DFT results

Compound, Space group, Method, Remark, net spin moment [μ_B/atom], lab value
triclinic VCo16Ca3O32, P1, r2SCAN+U, -, 0.00, -
Y4CoSe3, P2/c, DFT-r2SCAN, -, 0.00, -
In3CrF6, R-3, r2SCAN+U, the magnetic order is undecided, 0.30, -
Sr6ScGa(BO3)6, R-3, DFT-r2SCAN, -, 0.00, -
hexagonal lithium magnesium borate (LiMgBO3), P-6, r2SCAN+U, -, 0.00, -
rhombohedral ZrSc4N4, R-3m, DFT-r2SCAN, -, 0.00, -
monoclinic AlPt2Ca2, C2/c, DFT-r2SCAN, -, 0.00, -
tetragonal In2SiTe4, I-4, r2SCAN+rVV10, -, 0.00, -
tetragonal AuHf2, I4/mmm, DFT-r2SCAN, -, 0.00, -
monoclinic PtHg3Ag8Ge4Te8S8, C2, DFT-r2SCAN, -, 0.00, -
triclinic NiHg4Ag8Ge3O16, P1, DFT-r2SCAN, -, 0.00, -
LaCu3Fe4O12, Im-3, DFT-r2SCAN, -, 0.70, -
ZrSi2-type LuGe2, -, DFT-r2SCAN, -, 0.00, -
monoclinic Ga2Ca3O6, P2_1/c, DFT-HSE06, -, 0.00, -
Sc2Rh5SiB2, P4/mbm, DFT-r2SCAN, -, 0.00, -
spinel MnFe2O4, Fd-3m, r2SCAN+U+rVV10, -, 0.71, saturation moment per atom = 0.714 μB (spinel)
L12 Ga3Sc, Pm-3m, DFT-r2SCAN, -, 0.00, -
tetragonal Ta5Te2, I4/mmm, r2SCAN+rVV10, -, 0.00, -
tetragonal ZnIr4La2Ge3, P-4m2, DFT-r2SCAN, -, 0.00, -
Sr3Co2O6, R-3c, r2SCAN+rVV10, the magnetic order is undecided, 0.00, "saturation moment per atom = 0.4091 μB (powder, in a saturating field, SQUID magnetometry)"
monoclinic TlSr3N, C2/m, DFT-r2SCAN, -, 0.00, -
Zr5Te6, P-3m1, r2SCAN+rVV10, -, 0.00, -
hexagonal GaFe3Nb2, P6_3/mmc, DFT-r2SCAN, -, 0.00, -
monoclinic Ga5Fe6, C2/m, DFT-r2SCAN, -, 1.35, -